{"formula": "Sc4Sb2PTe", "sg": "No. 123", "xc": "HSE", "incompressibility [GPa]": 79}
{"formula": "HfWMn4", "sg": "F-43m", "xc": "MS2", "theoretical band-gap energy [eV]": 0.00}
{"formula": "AgRbCs4O2Se", "sg": "No. 123", "xc": "SevenNet-l3i5 (machine-learned potential)", "formation energy per atom [eV per atom]": -0.97}
{"formula": "Ta2Ag2MgBaO8", "sg": "No. 147", "xc": "B1WC", "theoretical band-gap energy [eV]": 3.62}
{"formula": "thallium antimony telluride (TlSbTe2)", "sg": "No. 160", "xc": "HSE", "formation energy per atom [eV per atom]": -0.23}
{"formula": "RuZrTi2N4", "sg": "No. 187", "case": "at 3 GPa", "xc": "GGA-PBEsol", "near-Fermi-level density of states (DOS, window half-width ≈ 0.2 eV) [states/eV per atom]": 0.650}
{"formula": "α-tin", "xc": "GFN1-xTB (tight binding)", "incompressibility [GPa]": 59, "experiment": "bulk modulus 43 GPa (diamond cubic (alpha))"}
{"formula": "HfZr2TaSe8", "sg": "P2/m", "case": "+2.4% uniaxial strain along [100]", "xc": "r²SCAN+rVV10", "near-Fermi-level density of states (DOS, window half-width ≈ 0.4 eV) [states/eV per atom]": 0.311}
{"formula": "V2TaSi6", "sg": "No. 21", "xc": "MACE-MPA-0 (machine-learned potential)", "lowest zone-centre optic mode frequency (negative when imaginary) [cm-1]": 153.0}
{"formula": "AgRb5O2Te", "sg": "No. 123", "xc": "MACE-MPA-0 (machine-learned potential)", "incompressibility [GPa]": 20}
{"formula": "Sn4Ge2Se3Te3", "sg": "P2/m", "xc": "r²SCAN", "unit-cell edge length a [Å]": 7.385, "b [Å]": 4.284, "cell length c [Å]": 10.56, "D_calc [g/cm^3]": 6.165, "average nearest-neighbor distance [Å]": 2.976, "angle between the a and c axes of the conventional cell [degrees]": 90.20}
{"formula": "Zn2Au9", "sg": "No. 12", "xc": "HSE", "theoretical band-gap energy [eV]": 0.00}
{"formula": "Sn2BaTe3", "sg": "No. 164", "case": "P-3m1-ordered, unlike-pair fraction 33%", "xc": "LDA", "theoretical band-gap energy [eV]": 0.77}
{"formula": "Cs6TeSO8F2", "sg": "No. 216", "case": "-1.5% equibiaxial strain in (111)", "xc": "r²SCAN", "volume [Å³ per atom]": 24.4}
{"formula": "Zn5Au2Pd", "sg": "No. 139", "xc": "optB86b-vdW", "near-Fermi-level density of states (DOS, window half-width ≈ 0.2 eV) [states/eV per atom]": 0.215}
{"formula": "TiHf3Se8", "case": "isolated sheet", "xc": "HISS", "electron affinity (EA) [eV]": 5.06}